First-principles data

formula; space group; system; lab value; theory; computed Eg (direct) [eV]
orthorhombic AgCNS; Pnnm, No. 58; -0.75% biaxial strain in the (001) plane; -; DD-RSH-CAM; 4.973
Na5H4F; C2/m; -; -; BEEF-vdW; 4.889
tetragonal CdIn2SiN4; I-42m, No. 121; -; -; GW (G0W0@HSE06); 2.247
hexagonal molybdenum trisulfide (MoS3); P63, No. 173; -; -; HSE; 1.203
trigonal Zr2PtS6; P-3m1, No. 164; +2% uniaxial strain along [1-100]; -; MN15; 3.555
CdSnO3; R3c; -; CdSnO3 (Pnma): band gap = 3.0 eV (powder); HSE; 2.469
CsCaInBr2Cl4; C2; -; -; DD-r2SCANH; 6.783
trigonal Si2GeSSe5; P3m1, No. 156; -; -; r2SCAN+rVV10; 0.919
orthorhombic GaAl3P3N; Pmm2, No. 25; -; -; DD-r2SCANH; 1.909
rhombohedral Mg2BeZnS4; R3m, No. 160; -; -; GGA-PBEsol; 2.750
tetragonal Cs2PbCl4Br2; I4/mmm, No. 139; on the lattice of Cs2GeCl4Br2; -; RS-DDH; 3.167
orthorhombic ordered AlP0.25As0.75; Pmm2, No. 25; -4.5% uniaxial strain along [001], other dimensions held; -; LDA; 0.932
rhombohedral gallium(III) sulfide (Ga2S3); R-3, No. 148; -; Ga2S3 (Cc): band gap = 3.2 eV; HSE; 1.668
monoclinic SrGa4S7; C2/c, No. 15; -; -; GGA-PBEsol; 1.766
orthorhombic hafnium germanate (HfGeO4); Cmmm, No. 65; +3% biaxial strain in the (001) plane; -; HSE; 3.261
monoclinic lithium zirconate (Li2ZrO3); C2/c, No. 15; -; smallest direct gap = 5.5 eV (powder, UV-vis diffuse reflectance); CAM-B3LYP; 9.601
AlP; P42/mnm; -; AlP (F-43m): smallest direct gap = 3.62 eV (experimental value from Madelung's handbook); LDA; 1.687
triclinic RbAuSe2O8; P-1, No. 2; -; -; PBE0; 4.585
InGaN2; I-42d; -; In0.5Ga0.5N (alloy, wurtzite, P63mc): band gap = 1.75 eV (film, 295 K, optical absorption); GW (G0W0@r2SCAN); 1.281
monoclinic SrPb5Te6; C2/m, No. 12; at 1.5 GPa; -; HSE; 1.516
cubic NaCaBi; F-43m, No. 216; -; -; MS0; 1.258
HfO2; C2/m; on the lattice of TiO2; unstrained HfO2 (monoclinic, P21/c): smallest direct gap = 5.61 eV (powder, 300 K, diffuse reflectance); HSE; 6.577
rhombohedral Ca2AuP; R3m, No. 160; -; -; evGW0@r2SCAN; 1.209
rhombohedral HfSeH2; R3m, No. 160; -; -; QSGW; 1.577